{"compound": "Pd3Zn3SnGe", "space_group": "Pm", "system": "+1.2% biaxial strain in the (001) plane", "method": "GGA-PBEsol", "volume per atom [Å³/atom]": 15}
{"compound": "Au3Cu3Sn2", "space_group": "P-6m2", "method": "GGA-PBE", "density of electronic states g(E) within roughly 0.2 eV on either side of the Fermi level [states/eV per atom]": 0.282}
{"compound": "ordered Sc0.25Ga0.25Al0.5N", "space_group": "Cm", "system": "external pressure of 10 GPa", "method": "GGA-PBEsol", "volume per atom [Å³/atom]": 11}
{"compound": "LaYSc2O6", "space_group": "Cm", "system": "uniaxial strain ∥ [100]: +0.75%", "method": "TPSS", "calculated band gap [eV]": 3.5}
{"compound": "ordered Hf0.5Ti0.5O2", "space_group": "P21/m", "method": "GGA-PBE", "E_f [eV per atom]": -3.2, "experimental value": "HfTiO4 (orthorhombic alpha-PbO2 type, disordered, Pbcn): formation enthalpy = -2034 kJ/mol (powder, 298 K, oxide-melt solution calorimetry with tabulated oxide enthalpies)"}
{"compound": "Zr2TaNb2N5", "space_group": "Imm2", "method": "r2SCAN meta-GGA", "length of lattice vector a [Å]": 3.162, "b [Å]": 4.454, "c [Å]": 15.97, "D_calc [g cm⁻³]": 9.145, "mean nearest-neighbour distance [Å]": 2.215, "d_min(N–first shell) [Å]": 2.174}
{"compound": "Zn5HgSe2Te4", "space_group": "P3m1", "method": "Stillinger-Weber (force field)", "VRH shear modulus G [GPa]": 23.85, "Young's modulus (Voigt–Reuss–Hill average) [GPa]": 63.45, "c11 [GPa]": 93.74, "c12 [GPa]": 47.98, "c13 [GPa]": 43.59, "c33 [GPa]": 101.9}
{"compound": "ordered CdSnSe1.5S0.5", "space_group": "I4/mmm", "system": "external pressure of 1 GPa", "method": "DFT-LDA", "density of electronic states g(E) within roughly 0.2 eV on either side of the Fermi level [states/eV per atom]": 0.195}
{"compound": "ordered Hg0.25Zn0.75Ba0.5Ca0.5O2", "space_group": "P4/mmm", "system": "[100] axis strained by +1.6%, remaining dimensions unchanged", "method": "PET-OMAD-S (machine-learned potential)", "E_strained − E_unstrained [meV per atom]": 1.808, "σ (uniaxial, tension positive) [GPa]": 2.446}
{"compound": "HfZr2N3", "space_group": "Immm", "method": "GGA-PBEsol", "volume per atom [Å³/atom]": 12}
{"compound": "ordered W0.75Mo0.25Se2", "space_group": "P-6m2", "method": "GFN1-xTB (tight binding)", "remark": "doubtful: it relaxed to a cell whose proportions differ from the given one's by over 8%", "orientationally averaged effective hole mass (harmonic average) [m₀]": 0.797, "VRH shear modulus G [GPa]": 34.81, "Young's modulus (Voigt–Reuss–Hill average) [GPa]": 85.29, "c11 [GPa]": 167.7, "c12 [GPa]": 24.02}
{"compound": "TiAl", "space_group": "R-3m", "method": "DFT-LDA", "density of electronic states g(E) within roughly 0.2 eV on either side of the Fermi level [states/eV per atom]": 1.056}
{"compound": "zinc telluride (ZnTe)", "space_group": "P6422", "method": "r2SCAN meta-GGA", "E − E_ZB [meV per atom]": 164.7}
{"compound": "ordered Ga0.25Al0.75N", "space_group": "Pm", "system": "-2% biaxial strain parallel to (010)", "method": "GGA-PBEsol", "static ε_r": 9}
{"compound": "BaPbLaPO6", "space_group": "F-43m", "method": "GGA-PBEsol", "volume per atom [Å³/atom]": 13}
{"compound": "aluminum niobate (AlNbO4)", "space_group": "P-4m2", "system": "keeping the ScNbO4 lattice", "method": "vdW-DF2", "remark": "doubtful", "electron effective mass [m₀]": 0.68}
{"compound": "α-aluminum", "method": "SCAN", "c44 [GPa]": 22.28, "Voigt-Reuss-Hill Poisson ratio ν_VRH": 0.371, "longitudinal wave velocity of the polycrystalline aggregate [km/s]": 6.229, "isotropic aggregate V_S [km/s]": 2.819, "Debye temperature from elastic constants [K]": 374.9, "experimental value": "C44 = 28.5 GPa (fcc), Poisson's ratio = 0.346 (300 K), longitudinal speed of sound = 6.42 km/s (approximate), transverse speed of sound = 3.111 km/s (298 K, quasi-isotropic), Debye temperature = 390 K (fcc, 298 K)"}
{"compound": "ordered GeS0.5Te0.5", "space_group": "Cm", "system": "external pressure of 6 GPa", "method": "PET-MAD-S 1.6 (machine-learned potential)", "volume per atom [Å³/atom]": 22}
{"compound": "CdO", "space_group": "F-43m", "method": "MACE-MPA-0+D3(BJ) (machine-learned potential)", "B_0 [GPa]": 94, "experimental value": "CdO (Fm-3m): bulk modulus = 140 GPa"}
{"compound": "NbMoN2", "space_group": "P3m1", "method": "GGA-PBEsol", "E_f [eV per atom]": -0.6}
{"compound": "alpha-lithium aluminate", "method": "GGA-PBE", "volume per atom [Å³/atom]": 8, "experimental value": "LiAlO2 (P41212): volume = 10.43 Å³/atom (345 K, diffraction)"}
{"compound": "Pb2SbNbO6", "space_group": "Amm2", "system": "+2.4% biaxial strain parallel to (001)", "method": "GGA-PBEsol", "maximum first-shell Sb–neighbour separation r_max [Å]": 2.165}
{"compound": "Nb2CN", "space_group": "P4/nmm", "system": "uniaxial strain ∥ [001]: -2.4%", "method": "PET-OMAD-S (machine-learned potential)", "volume per atom [Å³/atom]": 11}
{"compound": "rock-salt yttrium nitride", "space_group": "Fm-3m", "method": "r2SCAN+rVV10", "volume per atom [Å³/atom]": 15, "experimental value": "volume = 14.50 Å³/atom (diffraction)"}